Calculated properties

formula	symmetry	case	method	atomic volume [Å3/atom]	measured
Fe2P-type dimanganese phosphide	P6̄2m, no. 189	-	r2SCAN	12	volume = 12.26 Å³/atom (diffraction)
NaMgSb	P4/nmm	-	r2SCAN+rVV10	27	volume = 27.57 Å³/atom (diffraction)
Ca₂.₅Sr₂.₅Si₃	I4/mcm, no. 140	randomly substituted solid solution	r2SCAN	30	-
Al₀.₁₁₇Ga₀.₈₈₃N	P6₃mc, no. 186	randomly substituted solid solution	r2SCAN	11	-